First-principles data

| Crystal | Space group | Theory | Result | experimental value |
|---|---|---|---|---|
| As14Be13MgSr7 | #143 | HSE06 | computed band gap Eg 1.21 eV | - |
| cerium monosilicide | #62 | r²SCAN | atomic volume 24.4 Å³/atom | volume 24.42 Å³/atom (diffraction) |